DFT results

formula & symmetry & system & theory & remark & result & measured \\
\hline
monoclinic Zn₂SeTe & Pm & - & Stillinger-Weber (force field) & - & shear modulus (Hill average) 31.62 GPa; Young's modulus (Hill average) 83.14 GPa; Poisson's ratio (Hill average) 0.315; longitudinal speed of sound in a polycrystal 4.623 km/s; transverse speed of sound in a polycrystal 2.404 km/s; elastic Debye temperature 271.8 K & - \\
trigonal Zr₄Al₂CO & P3̄1m & - & MACE-MPA-0 (machine-learned potential) & - & shear modulus (Hill average) 66.96 GPa; Young's modulus (Hill average) 169.9 GPa; highest zone-centre vibration of the computed cell 557.2 cm⁻¹; energy relative to the P-3m1 order -29.30 meV/atom & - \\
orthorhombic HfPN₃ & Amm2 & - & r2SCAN meta-GGA & - & shear modulus (Hill average) 71.91 GPa; Young's modulus (Hill average) 191.0 GPa; Poisson's ratio (Hill average) 0.328; longitudinal speed of sound in a polycrystal 6.898 km/s; transverse speed of sound in a polycrystal 3.490 km/s & - \\
ZrTiInC & P-6m2 & - & PET-OMat-S (machine-learned potential) & - & shear modulus (Hill average) 75.85 GPa; Young's modulus (Hill average) 185.7 GPa; elastic constant C11 228.0 GPa; elastic constant C12 64.66 GPa; elastic constant C13 50.76 GPa; elastic constant C33 221.2 GPa & - \\
layered hexagonal ScN & - & initial space group P63/mmc & DFT (PBE) & - & shear modulus (Hill average) 69.82 GPa; Young's modulus (Hill average) 183.0 GPa; elastic constant C11 215.9 GPa; elastic constant C12 159.6 GPa; elastic constant C13 89.11 GPa & - \\
zinc-blende SiGe & - & - & PET-MAD-S 1.6 (machine-learned potential) & - & shear modulus (Hill average) 47.43 GPa; Young's modulus (Hill average) 118.3 GPa; energy relative to the P63mc structure -13.53 meV/atom & - \\
In4As3P & P-43m & - & DFT (PBE) & doubtful & shear modulus (Hill average) 19.94 GPa; Young's modulus (Hill average) 52.94 GPa; elastic constant C11 69.75 GPa; elastic constant C12 41.86 GPa; elastic constant C44 25.34 GPa; Poisson's ratio (Hill average) 0.328 & - \\
rock-salt YN & Fm-3m & - & DFT (PBEsol) & - & shear modulus (Hill average) 128.9 GPa; Young's modulus (Hill average) 309.0 GPa; elastic constant C11 348.5 GPa; elastic constant C12 82.27 GPa; elastic constant C44 126.1 GPa; Poisson's ratio (Hill average) 0.199 & - \\
cubic Ta₃Ga intermetallic & Pm3̄n & - & PET-OMat-S (machine-learned potential) & - & shear modulus (Hill average) 44.79 GPa; Young's modulus (Hill average) 123.8 GPa; elastic constant C11 242.2 GPa; elastic constant C12 141.7 GPa; elastic constant C44 41.48 GPa; Poisson's ratio (Hill average) 0.382 & - \\
cubic SnTiO3 & Pm-3m & - & MACE-MPA-0 (machine-learned potential) & - & shear modulus (Hill average) 78.69 GPa; Young's modulus (Hill average) 207.0 GPa; elastic constant C11 298.9 GPa; elastic constant C12 130.3 GPa; elastic constant C44 75.17 GPa & - \\
monoclinic Al₆N₅Sb & Cm & - & PET-OMat-S (machine-learned potential) & - & shear modulus (Hill average) 65.05 GPa; Young's modulus (Hill average) 159.9 GPa; Poisson's ratio (Hill average) 0.229; longitudinal speed of sound in a polycrystal 7.017 km/s; transverse speed of sound in a polycrystal 4.159 km/s; elastic Debye temperature 583.0 K & - \\
orthorhombic TaPtSi₂ (tantalum platinum silicide) & Pmn2₁ & - & PET-MAD-S 1.6 (machine-learned potential) & - & shear modulus (Hill average) 42.66 GPa; Young's modulus (Hill average) 117.6 GPa & - \\
orthorhombic Cd₈SSeTe₆ & Pmm2 & - & Stillinger-Weber (force field) & - & shear modulus (Hill average) 22.41 GPa; Young's modulus (Hill average) 57.77 GPa & - \\
orthorhombic ZrTaSi₂ (zirconium tantalum silicide) & Pmmm & - & PET-OMAD-S (machine-learned potential) & - & shear modulus (Hill average) 54.09 GPa; Young's modulus (Hill average) 145.3 GPa; Poisson's ratio (Hill average) 0.343; longitudinal speed of sound in a polycrystal 5.228 km/s; transverse speed of sound in a polycrystal 2.554 km/s; elastic Debye temperature 335.9 K & - \\
Sc5BN6 & R32 & - & MACE-MPA-0 (machine-learned potential) & - & shear modulus (Hill average) 52.21 GPa; Young's modulus (Hill average) 140.8 GPa; Poisson's ratio (Hill average) 0.348; longitudinal speed of sound in a polycrystal 8.008 km/s; transverse speed of sound in a polycrystal 3.862 km/s; elastic Debye temperature 554.9 K & - \\
monoclinic Zr₃GeO₈ & P2/m & - & MACE-MPA-0 (machine-learned potential) & - & shear modulus (Hill average) 83.70 GPa; Young's modulus (Hill average) 219.1 GPa; Poisson's ratio (Hill average) 0.309; longitudinal speed of sound in a polycrystal 7.568 km/s; transverse speed of sound in a polycrystal 3.981 km/s; elastic Debye temperature 572.2 K & - \\
cubic Al₄Sb₃As & P4̄3m & - & MACE-MPA-0+D3(BJ) (machine-learned potential) & - & shear modulus (Hill average) 27.26 GPa; Young's modulus (Hill average) 71.61 GPa; elastic constant C11 87.68 GPa; elastic constant C12 52.20 GPa; elastic constant C44 36.36 GPa; Poisson's ratio (Hill average) 0.314 & - \\
tetragonal HfZrN₂F₂ & P4̄m2 & - & PET-MAD-S 1.6 (machine-learned potential) & - & shear modulus (Hill average) 72.90 GPa; Young's modulus (Hill average) 197.2 GPa; elastic constant C11 319.0 GPa; elastic constant C12 243.2 GPa; elastic constant C13 106.9 GPa; elastic constant C33 453.5 GPa & - \\
alpha-PbO & P4/nmm & - & rev-vdW-DF2 & - & shear modulus (Hill average) 11.51 GPa; Young's modulus (Hill average) 30.35 GPa; Poisson's ratio (Hill average) 0.318 & - \\
trigonal CrZnSe₂ (chromium zinc selenide) & P3m1 & - & PET-OMat-S (machine-learned potential) & - & shear modulus (Hill average) 11.14 GPa; Young's modulus (Hill average) 31.29 GPa; elastic constant C11 71.44 GPa; elastic constant C12 45.63 GPa; elastic constant C13 42.01 GPa; elastic constant C33 88.90 GPa & - \\
rutile SnO₂ & - & - & DFT-LDA & - & shear modulus (Hill average) 91.58 GPa; Young's modulus (Hill average) 239.4 GPa; elastic constant C11 246.7 GPa; elastic constant C13 154.8 GPa; elastic constant C33 428.5 GPa & shear modulus 101.8 GPa (rutile), Young's modulus 263 GPa (298 K), C11 261.7 GPa (single crystal), C13 155.5 GPa (cassiterite (rutile structure), 298 K), C33 449.6 GPa (cassiterite (rutile structure), 298 K) \\
cubic La₄SbAs₃ & Pm3̄m & - & DFT (PBE) & doubtful & shear modulus (Hill average) 36.94 GPa; Young's modulus (Hill average) 92.43 GPa; elastic constant C11 143.6 GPa; elastic constant C12 20.97 GPa; elastic constant C44 25.99 GPa; Poisson's ratio (Hill average) 0.251 & - \\
tetragonal WReO₆ (tungsten rhenium oxide) & P4/mmm & - & MACE-MPA-0 (machine-learned potential) & - & shear modulus (Hill average) 115.7 GPa; Young's modulus (Hill average) 293.1 GPa; Poisson's ratio (Hill average) 0.267; longitudinal speed of sound in a polycrystal 7.257 km/s; transverse speed of sound in a polycrystal 4.092 km/s; elastic Debye temperature 562.3 K & - \\
trigonal Cu₂ScGaO₄ (copper scandium gallium oxide) & P3̄m1 & - & DFT (PBE) & - & shear modulus (Hill average) 48.71 GPa; Young's modulus (Hill average) 130.8 GPa; elastic constant C11 198.6 GPa; elastic constant C12 73.41 GPa; elastic constant C13 93.41 GPa & - \\